Simulation summary

As measured, unstrained AgF2 (Pbca) has a volume of 13.80 Å³/atom (diffraction). AgF₂ (Cmce) (+1.5% (010) biaxial strain) was studied in HSE06+D3(BJ), where its volume per atom equals 14.8 Å3/atom.
WPd12 (Im-3) was studied in r2SCAN, where its lowest zone-center optical phonon frequency (negative if imaginary) equals 78.96 cm-1.
Within HSEsol, HfZr₂Pt₄Ge₂Si₂ (Immm) is found to have a volume per atom of 16.2 Å3/atom.
Within r2SCAN, NiNb₂O₆ (Cmmm) (remark: not the ground state) is found to have an electron effective mass of 0.87 m₀.
LiIn₃As₂S₂ (P4̄m2) was studied in HSE06, where its theoretical direct gap Eg,dir equals 1.262 eV.
ScSe3 (Cmcm) was studied in r2SCAN+D3(BJ), where its volume per atom equals 21.0 Å3/atom.
MoSn2S4Se2 (C2/m) was studied in r2SCAN+rVV10, where its shortest bond length from Se to its first coordination sphere equals 2.600 Å and its largest Se–ligand distance in the first coordination shell equals 2.678 Å.
Within PET-OMat-S (machine-learned potential), Ag₂Li₂TiS₄ (Aem2) is found to have a ΔHf of -0.92 eV atom⁻¹.
V₈Mo (I4/mmm) was studied in MACE-MPA-0 (machine-learned potential), where its volume per atom equals 13.6 Å3/atom.
Ba₂SrAl₂SnO₉ (P3̄m1) (+0.75% (0001) biaxial strain) was studied in r2SCAN, where its DOS within ~0.4 eV of EF equals 0.698 states/eV per atom, its elastic strain energy equals 1.166 meV per atom and its mean in-plane stress (negative in compression) equals 2.319 GPa.
Measurements on Cu2CdGeSe4 (I-42m) find a band gap of 1.29 eV (300 K). tetragonal Cu₂CdGeSe₄ was studied in HSE06, where its theoretical VBM–CBM gap equals 0.87 eV.
MgAl₁₀O₁₆ (R3m) (-1.6% uniaxial deformation along [11̄00]) was studied in PBEsol, where its volume per atom equals 9.3 Å3/atom.